Calculated properties

compound & space group & case & theory & remark & result & measured \\
\hline
F occupying the oxygen site in amorphous 1:3:6 In-Ga-Zn oxide & - & mean over sites & HISS & a learned potential made the glass; not checked against measurements & ΔE$_{rxn}$ of O vacancy filling (½F$_{2}$ reference, charge 0 → +1, E$_{F}$ = E$_{C}$, negative when favored) -4.22 eV; ΔE$_{rxn}$ of O vacancy filling (½F$_{2}$ reference, charge +2 → +1, E$_{F}$ = E$_{C}$, negative when favored) -5.28 eV & - \\
Al & Fm-3m & free-standing 1.38 nm thick (111) film, 6 atomic layers, 300 K, current along [1-21] & r²SCAN & not checked against measurements & width-normalized ballistic conductance 25.7 G₀/nm; area-specific ballistic conductance G$_{bal}$/A 1.44 ×10¹⁵ S/m²; ballistic conductance per unit area relative to bulk 1.01; conductivity ratio σ/σ$_{bulk}$ assuming equal, constant relaxation times 0.842 & - \\
freestanding ZrO$_{2}$ membrane with (101) faces and 6 cation layers, derived from the tetragonal P42/nmc polymorph & - & indexed on a 3.6 × 3.6 × 5.2 Å cell, bare, doped with 1 Sr for Zr and 1 O vacancy per 45 Å² cell, dopants in the middle layers & r2SCAN+rVV10 & not checked against measurements; the doped film is only metastable & solution energy relative to rock-salt SrO and monoclinic ZrO$_{2}$ 0.267 eV per Sr; magnitude of the dopant-induced change in the vacuum potential step across the slab 0.15 eV & - \\
amorphous HfO$_{2}$ surface with an OH density of 6.7 nm⁻² & - & reaction O-H* + Hf(OtBu)4 → O-Hf(OtBu)3* + tBuOH (Hf(OtBu)4 = tetrakis(tert-butoxo)hafnium) at a full inhibitor layer of bis(dimethylamino)dimethylsilane (bound by SiMe2(NMe2)2 + H* → SiC4H12N* + C2H7N; 1.7 per nm²), 1.19 nm² cell & ωB97M-V//r2SCAN+rVV10 & not checked against measurements; a higher saddle may lie on the way; a surface atom is drawn up, over an unknown barrier; an unconfirmed saddle; crowded by its periodic images; one patch of a glass that a learned potential made & activation energy E$_{a}$ referenced to the adsorbed state 1.78 eV & - \\
one V atom on free-standing monolayer InSe with one Se vacancy in the upper face & - & - & RPBE on r2SCAN+rVV10 geometries & the same calculation in r2SCAN+rVV10 missed its lab check & E$_{bind}$ at the most favourable binding site, free-atom reference, positive when bound 3.48 eV; relative energy of the permeation transition state (reference: isolated atom) -1.89 eV; energy change from an adatom on the pristine sheet to the most stable site -2.21 eV; ΔE$_{TS}$ for passing through the sheet (ref. adatom on pristine sheet) -0.62 eV & - \\
BuNH2 adsorbed on amorphous SiO2 with 4.1 F per nm² & - & coverage 0.69 per nm², intact & r2SCAN+rVV10 & not checked against measurements; distant slab atoms move, so it may depend on the cell's size; one small patch, and a learned potential made the glass; the surface is metastable, as it has a lower form & adsorption energy E$_{ads}$ (negative = exothermic) -0.97 eV & - \\
Ga(CH$_{3}$)$_{3}$ + AlI$_{3}$ → Ga(CH$_{3}$)$_{2}$I + Al(CH$_{3}$)I$_{2}$ (gas-phase ligand exchange) & - & - & collision theory for hard spheres 5 Å across & not checked against measurements; no saddle was found, and the real rate may be far lower & upper limit to log₁₀ k at 100 °C (high-pressure limit, k in cm³ molecule⁻¹ s⁻¹) -9.6; upper limit to log₁₀ k at 200 °C (high-pressure limit, k in cm³ molecule⁻¹ s⁻¹) -9.6; upper limit to log₁₀ k at 300 °C (high-pressure limit, k in cm³ molecule⁻¹ s⁻¹) -9.5; upper limit to log₁₀ k at 400 °C (high-pressure limit, k in cm³ molecule⁻¹ s⁻¹) -9.5 & - \\
SrPtSb & P$\bar{6}$m2, No. 187 & r2SCAN structure & r²SCAN & without dispersion, so weakly bound layers or chains may lie too far apart & ⟨v$_{F}$⟩ 7.66 ×10⁵ m/s & - \\
hydrogenated amorphous silicon carbide (a-SiC:H, 42 at.% H, Si$_{40}$C$_{44}$H$_{60}$ cell) & - & reaction Si-H + HF → Si-F + H2 of one molecule with one Si-H bond, at one 1.49 Å bond picked as typical, with the attacked Si bonded to 2 H and 2 C, and the leaving H to 1 Si & r2SCAN on r2SCAN+rVV10 geometries & barely checked against measurements; the glass is a bond-switching model; probably about 0.2 eV too low, to judge by coupled cluster on molecules & saddle-point energy (isolated molecule + pristine glass taken as zero) 1.43 eV; ΔE‡ relative to the molecule's lowest minimum beside the bond 1.70 eV & - \\
Ir & Fm$\bar{3}$m, No. 225 & free-standing (110) slab, 3 nm thick,, 22 atomic layers, 300 K, current along [001] & r²SCAN & not checked against measurements & ballistic conductance per unit width for a Fermi level shift of -0.2 eV 46.1 G₀/nm; ballistic conductance per unit width for a Fermi level shift of -0.1 eV 48.5 G₀/nm; ballistic conductance per unit width for a Fermi level shift of +0.1 eV 50.9 G₀/nm; ballistic conductance per unit width for a Fermi level shift of +0.2 eV 52.6 G₀/nm & - \\
NH/CoSi$_{2}$(110), Co/Si-terminated surface & - & 1.21 nm² cell & rev-vdW-DF2 & not checked against measurements; the surface itself rearranges; at best metastable in rev-vdW-DF2 & average formation energy per adsorbate with respect to NH$_{3}$ and H$_{2}$ gases, 12.4 adsorbates/nm² -0.24 eV & - \\
pristine Co(0001) & - & surface Co atom (bonded to 9 Co, and to S of the adsorbate; 0.1 Å above the adsorbate-free surface's top heavy atom; one of 2 alike) beside intact adsorbed EtSH, coverage 1.19 per nm² & r2SCAN ΔSCF on r2SCAN+rVV10 geometries & its lab check passed, but had no case like this; at best metastable, as a reacted form is lower; about the mean of a spin-split line & Co 2p3/2 BE shift from the substrate signal -0.06 eV; initial-state contribution to the substrate-referenced cobalt 2p3/2 binding-energy shift -0.19 eV; core-hole screening contribution to the Co 2p3/2 BE shift relative to the substrate signal 0.13 eV & - \\
C & Fd$\bar{3}$m, No. 227 & substitutional palladium dopant ($\mathrm{Pd_{C}}$), charge +1, 1 unpaired electron, no free-carrier scattering, 1e20 defects/cm³ & r2SCAN + T-matrix and Boltzmann transport & this method missed its lab check on dopants that give free carriers; leaves out scattering by the defect's spin or reorientation; rough, as its spin state depends on the k-points & lattice thermal conductivity at 300 K with a boundary scattering length of 20 nm 61.0 W m-1 K-1; lattice thermal conductivity at 300 K with a boundary scattering length of 100 nm 157 W m-1 K-1; lattice thermal conductivity at 300 K with a boundary scattering length of 1000 nm 272 W m-1 K-1 & - \\
the second transition state in the aqueous oxidation of the Ge-Si bond of GeH(SiH3)(OH)-SiH3 (a cluster model of SiGe) by H2O2 & - & 3 further explicit waters, etchant at 1 mol/L, multistep oxidation; at this point: Ge-Si breaks & B3LYP-D4/C-PCM & - & d(Ge–Si) for the bond to the leaving group 2.627 Å; magnitude of the imaginary vibrational frequency 155 cm⁻¹ & - \\
oxygen vacancy in W(110)/amorphous HfO$_{2}$/W(110) capacitor stack & - & 4.1 Å from the electrode's outer plane at interface 1, in the amorphous HfO2, at a site bonded to 4 Hf, 8.8×10¹³ per cm² & HSE & one site in one model & number of electrons the electrode gains from the defect, from Bader analysis 0.79; shortest Hf-Hf distance across the vacancy 3.59 Å & - \\
COOH adsorbed on the Mo/N-terminated (001) surface of β-Mo$_{2}$N & - & - & RPBE//rev-vdW-DF2 & the same calculation in rev-vdW-DF2 missed its lab check & formation energy (gas-phase references: H$_{2}$O, CH$_{4}$, H$_{2}$) 1.47 eV & - \\
Ti-doped polar orthorhombic HfO$_{2}$ (Pca2₁) with Ti on 18.8% of cation sites & - & stress-free, one quasi-random Hf26Ti6O64 cell, uniform polarization reversal with oxygen crossing the cation planes, through Pbcm & r2SCAN+rVV10 & - & mean anion–cation relative displacement 0.700 Å; effective charge per anion over the polarization reversal path -2.03 e & - \\
In substituting for one Ni atom at a depth of 0.2 Å in Al/Ni-terminated NiAl(110) & - & In relaxes off the site & rev-vdW-DF2 & - & height of In relative to the top atomic plane of the clean surface 1.04 Å; off-site relaxation distance of indium 1.24 Å; shortest In–Al distance 2.80 Å; shortest In–Ni distance 3.07 Å; Bader charge on In -0.27 e; max. host atom displacement 0.13 Å & - \\
gaseous Ta(NH2) & - & name: amidotantalum & ωB97M-V without VV10//ωB97X-D3(BJ) & not checked against measurements & static electronic polarizability (α$_{xx}$ + α$_{yy}$ + α$_{zz}$)/3 13.3 Å³ & - \\
L12 Al3Sc & Pm-3m & - & RPBE & - & lattice parameter a 4.1379 Å & a = 4.103 Å (L12 ordered cubic, 300 K) \\
the reaction SiF2* → SiF* + F* on Mo(110) & - & - & harmonic transition-state theory on optB88-vdW//rev-vdW-DF2 & the same calculation in rev-vdW-DF2 missed its lab check on barriers & base-10 logarithm of the forward reaction rate constant in s⁻¹ at 200 °C 9.2; base-10 logarithm of the forward reaction rate constant in s⁻¹ at 300 °C 9.7; base-10 logarithm of the forward reaction rate constant in s⁻¹ at 400 °C 10.1; common logarithm of the rate constant of the back reaction in s⁻¹ per site, at 300 °C and unit coverages 6.0; log10 of the fraction of gas-phase collisions with the surface that lead to reaction at 300 °C 0.0 & - \\
originally adsorbate-free amorphous Al$_{2}$O$_{3}$ following oxygen-to-fluorine exchange (9.9 O removed per nm², 2 F added per O removed) & - & 1.11 nm² cell & RPBE//r2SCAN+rVV10 & a rebuilt layer, which a real surface needn't reach; one patch of a glass that a learned potential made; the slab may be too thin & shift of the vacuum level from the unmodified surface, relative to the potential deep in the slab 1.74 eV & - \\
monoclinic ZrO$_{2}$ & P2$_{1}$/c, No. 14 & lanthanum-for-zirconium substitution ($\mathrm{La_{Zr}}$), charge +2, spin 3/2, about C1 symmetry, nucleus: Zr with 7 O at 2.03 to 2.33 Å, 5.72 Å from the atom with the most spin & r2SCAN on HSE06 geometries & a lower, rearranged state exists; the isotropic part lacks core polarization; in a test radical the isotropic part was over 25% off the all-electron value & anisotropic component (A∥ − A$_{iso}$)/2 of the ⁹¹Zr hyperfine tensor -1.48 MHz & - \\
adsorbed C$_{2}$H$_{2}$ on W(110) & - & - & rev-vdW-DF2 & this method missed its lab check & E$_{ads}$ (negative if bound) -4.53 eV; ΔE$_{form}$ (ref. CH$_{4}$(g) and H$_{2}$(g)) -0.02 eV & - \\